Calculated properties

Crystal; Space group; System; Functional; Remark; Result; lab value
beta-K2SO4-type O4SeTl2; -; -; r2SCAN; -; "lattice constant a 8.003 Å; lattice constant b 5.867 Å; c-axis lattice parameter 11.287 Å"; a = 7.927, b = 6.086, c = 10.934 Å (291 K, diffraction, on the paper's own axes)
C14 Cr2Ti; -; -; PBE0; -; "lattice constant a 4.911 Å; c-axis lattice parameter 7.849 Å"; a = 4.932, c = 8.005 Å (diffraction)
Al14Ca12O33; I-4; -; AM05; without LO-TO splitting; highest phonon wavenumber at q = 0 (without LO–TO splitting) 911 cm-1; -
NaCl-type IRb; -; at the r2SCAN+rVV10 geometry; r2SCANh; -; calculated bandgap 5.09 eV; band gap 6.1 eV (rocksalt)
L21 AlHfNi2; -; -; BEEF-vdW; -; spin moment at the Ni site 0.00 μ_B; -
zinc-blende GaSb; F-43m; -; r2SCAN+rVV10; -; "c33 88.6 GPa; c44 44.2 GPa; c66 44.2 GPa"; C44 43.22 GPa (cubic)
CsSmCdSe3; Cmcm; -; LAK; -; "lattice constant a 4.404 Å; lattice constant b 16.136 Å; c-axis lattice parameter 11.468 Å"; a = 4.3, b = 15.779, c = 11.201 Å (153 K, diffraction, on the paper's own axes)
scheelite F4GdLi; -; -; r2SCAN+D3; -; "lattice constant a 5.182 Å; c-axis lattice parameter 10.936 Å"; -
MgO; Fm-3m; -; PBE0; without LO-TO splitting; highest phonon wavenumber at q = 0 (without LO–TO splitting) 393 cm-1; highest zone-centre phonon 396.5 cm⁻¹ (rocksalt, single crystal, 295 K, infrared reflectance)
L12 Rh3Zr; Pm-3m; -; r2SCAN0; -; bulk elastic modulus 250 GPa; -
Br9Rb3Sb2; P-3m1; -; PBEsol; -; volume 35.8 Å^3/atom; volume 37.89 Å³/atom (diffraction)
hexagonal B2V; -; -; HSEsol; -; volume 7.5 Å^3/atom; volume 7.82 Å³/atom (diffraction)